formula & space group & case & functional & remark & result & experimental value \\
\hline
ZrTi3N4 & Cmmm & -0.8% biaxial strain in the (001) plane & r2SCAN meta-GGA & - & lattice parameter a 6.085 angstrom; length of lattice vector b 8.601 angstrom; c-axis length 3.087 angstrom; density 5.979 g/cc; nearest-neighbor distance averaged over all atoms 2.129 angstrom; minimum distance from Ti to its nearest neighbors 2.097 angstrom & - \\
AlB5P6 & Amm2 & - & r2SCAN+D3(BJ) & doubtful: it includes the strain energy of another functional's geometry & formation enthalpy 0.07 eV per atom & - \\
wurtzite AlN & P63mc & - & MS2 & - & mean atomic volume 10.5 Å³/atom & volume = 10.43 Å³/atom (diffraction) \\
Co$_3$NiSi$_8$ & No. 65 & +0.5% biaxial strain in the (001) plane & DFT-LDA & - & mean atomic volume 12.4 Å³/atom & - \\
InScPI & P4mm & - & LDA (VWN) & - & mean density of states in a window of roughly ±0.2 eV centred on E$_F$ 0.105 states/eV per atom & - \\
Nb$_2$O$_5$ (niobium pentoxide) & No. 65 & +2% uniaxial strain along [001], other dimensions held & DFT (PBEsol) & doubtful & conduction-band effective mass 0.38 mₑ & Nb2O5 (α): electron mass = 4 m_e (oxygen-deficient, n-type, Seebeck effect) \\
zinc-blende AlP & F-43m & - & DFT (PBE) & - & calculated smallest valence-to-conduction band gap at the same k-point 3.267 eV & smallest direct gap = 3.6 eV (298 K) \\
K6SbBi & P-6m2 & - & PET-MAD-S 1.6 (machine-learned potential) & - & bulk elastic modulus 12 GPa & - \\